Computed values

Within r2SCAN+D3(BJ), wurtzite gallium phosphide (space group P6₃mc) is found to have a V/N of 20.0 Å³/atom. In the lab, GaP (F-43m) shows a volume of 20.24 Å³/atom (diffraction).
Fe₂InMn (space group Fm3̄m) was studied in DFT-r2SCAN, where its DOS within ~0.2 eV of E_F equals 0.846 states/eV per atom, its mean carrier speed at the Fermi energy equals 2.974 10⁵ m/s, its spin polarization near E_F equals -34.95 % and its largest single-site spin moment (m_max) equals 4.082 μ_B.
Co5Al (space group Amm2) was studied in GAM, where its net magnetic moment μ equals 1.40 μB/atom.
BeCuGaTe₃ (space group Cm) was studied in PBEsol+D3(BJ), where its V/N equals 24.2 Å³/atom.